According to a test of r2SCAN's magnetic order (no splitting calculated), the barium iron nitride BaFeN in Cmcm, orthorhombic (remark: not an altermagnet) has a HSE06-calculated average altermagnetic (AM) splitting of opposite-spin bands of 0.000 eV. According to the learned potential PET-MAD, at its own relaxed structure and not DFT's, the bismuth palladium sulfide Bi2Pd3S6 in P-3m1, trigonal has a MLIP-relaxed volume of 22.58 Å³ per atom, a ML-potential energy of formation for structures optimised with the same potential of -0.360 eV atom⁻¹ and an energy relative to competing phases from a machine-learning potential at its own optimized geometries of 94 meV atom⁻¹. At the r²SCAN level, a (0001) slab of aluminum tungsten nitride Al2W3N6 in P6322, hexagonal shows a WF of 4.3 eV. According to r2SCAN+rVV10, the manganese vanadium sulfide Mn2VS3 in R-3c, rhombohedral has an E_form of -1.2 eV atom⁻¹. At the r²SCAN level, the (11-2) Sn(PO4)Cl surface in C2/c, monoclinic shows an E_surf of 0.8 J m⁻². According to r2SCAN+DMFT at 600 K with a fixed double counting, Ni3Si2 in Cmcm (double counting: fixed, bands: r2scan, kelvin: 600) has a magnetic-ion contribution to the states at the poorer edge of the DMFT gap (0 if there is no gap or a wide band sets it) of 0.00 %. At the UppASD on a fit to orders in HSE06 level, the strontium iron oxide SrFe4O7 in P-31c, trigonal (couplings: orders-hse06, transition: Néel, kelvin: 300) shows a frequency at the top of the magnon spectrum at 300 K of 28.3 THz, a line width Δν of the topmost magnon mode at 300 K of 1.3 THz and a Néel temperature T_N adopted in atomistic spin dynamics (ASD) of 1043 K. At the r2SCAN+U level, spinel CoCr2O4 in Fd-3m shows an incompressibility of 198 GPa. When it is measured, the bulk modulus is 209 GPa (powder, synchrotron XRD in diamond anvil cell). At the r²SCAN level, the calcium niobium oxide Ca3NbO5 in P1, triclinic shows a net spin moment of 0.0 μB per atom. At the the RPA on formation and cohesion (on r2SCAN's orbitals) level, the magnesium zirconium nitride MgZrN2 in I41/amd, tetragonal (remark: from hcp Zr) shows a random-phase-approximation (RPA) formation energy of -1.53 eV atom⁻¹. At the r²SCAN level, a (1-10) slab of bismuth manganese oxide Bi5Mn7O18 in P-1, triclinic (remark: perhaps lowered by a distortion) shows an E_surf of 0.4 J m⁻². At the r²SCAN level, a (10-13) slab of tantalum cobalt arsenide TaCoAs2 in P63/mmc, hexagonal (spin polarisation off) shows a WF of 4.7 eV. According to r²SCAN, the tantalum arsenide TaAs in P63/mmc, hexagonal has a volume of 17 Å³ per atom. At the HSE06 level, the lithium rhenium oxide LiReO4 in F-43m, cubic shows a calculated direct gap E_g^dir of 6.15 eV. According to r2SCAN+rVV10, YNbPd2Se5 in Pmm2 has a density of 6.53 g/cm^3, a crystal binding energy relative to isolated atoms of 4.74 eV atom⁻¹ and a total density of states (TDOS) at E_F of 0.273 per eV per atom. According to r2SCAN+U, ZrTi2O5 in P21/c has a volume of 11 Å³ per atom. At the spin-polarised G0W0 from r2SCAN level, the iron sulfide FeS in Cmc21, orthorhombic (start: r²SCAN) shows an E(lowest empty d) − E_CBM (G0W0, r2SCAN starting point) of 0.00 eV. At the r²SCAN level, the strontium silver gallium selenide SrAg3GaSe4 in P42/mmc, tetragonal shows a net spin moment of 0.0 μB per atom. At the PBEsol level, the Co-Ru compound CoRu2 in P-3m1, trigonal shows a G-modulus of 166 GPa and a tensile modulus of 420 GPa. At the r2SCAN+DMFT at 600 K with a fixed double counting level, VRu3Ge2 in P-3m1 (double counting: fixed, bands: r2scan, kelvin: 600) shows a magnetic-ion contribution to the states at the poorer edge of the DMFT gap (0 if there is no gap or a wide band sets it) of 0.00 %. At the r2SCAN+rVV10 level, the iron nickel palladium arsenide Fe2Ni2PdAs4 in Cm, monoclinic shows a volume of 15 Å³ per atom. According to r2SCAN+U, the iron scandium rhodium oxide Fe3ScRh2O9 in P63/mcm, hexagonal has an incompressibility of 206 GPa. According to r²SCAN, the nickel beryllium silicide NiBeSi in Cmce, orthorhombic has a net spin moment of 0.0 μB per atom. According to r2SCAN+rVV10, the (10-1) surface of MnAlO3(OH) in Pm has an E_surf of 1.6 J m⁻². At the r²SCAN level, Y5C3P in P21/m, monoclinic shows a density of 4.89 g/cm^3, an E_compound − E_competing phases of 14 meV atom⁻¹, a crystal binding energy relative to isolated atoms of 5.95 eV atom⁻¹ and a total density of states (TDOS) at E_F of 0.26 per eV per atom. At the r2SCAN+rVV10 level, Sc2Si2N4Se in P-3, trigonal shows a calculated direct gap E_g^dir of 2.31 eV. According to r2SCAN+rVV10, FeP3N6 in I-42d, tetragonal has a net spin moment of 0.0 μB per atom. According to r²SCAN, Mn3Pd4In in Pmma has a density of 9.42 g/cm^3, an E_compound − E_competing phases of 44 meV atom⁻¹, a crystal binding energy relative to isolated atoms of 4.07 eV atom⁻¹ and a total density of states (TDOS) at E_F of 0.27 per eV per atom. According to r²SCAN, NbCrCo2 in P4/mmm has a density of 8.14 g/cm^3, an E_compound − E_competing phases of 96 meV atom⁻¹, a crystal binding energy relative to isolated atoms of 4.81 eV atom⁻¹ and a total density of states (TDOS) at E_F of 0.62 per eV per atom. At the a photovoltaic cell's simulation (drift-diffusion, with HSE06's gap and AMSET on r2SCAN's bands) level, the potassium sodium antimonide K2Na7Sb3 in P-3m1, trigonal (light: sun, lifetime: 1, gap: HSE06, bands: semilocal) shows a photovoltaic efficiency η in sunlight of 15.0 %, an open-circuit voltage under solar illumination of 0.58 V, a short-circuit responsivity under the solar spectrum of 357 mA/W and a FF (solar illumination) of 73 %. At the r2SCAN+U level, CaFe(CO3)2 in P-1, triclinic shows a net spin moment of 0.0 μB per atom. According to r2SCAN+DMFT at 600 K with J = 0.5 eV and a fixed double counting, phi-Mn3Al10 (j: 0.5, double counting: fixed, bands: r2scan, kelvin: 600) has a magnetic-ion contribution to the states at the poorer edge of the DMFT gap (0 if there is no gap or a wide band sets it) of 0.00 %.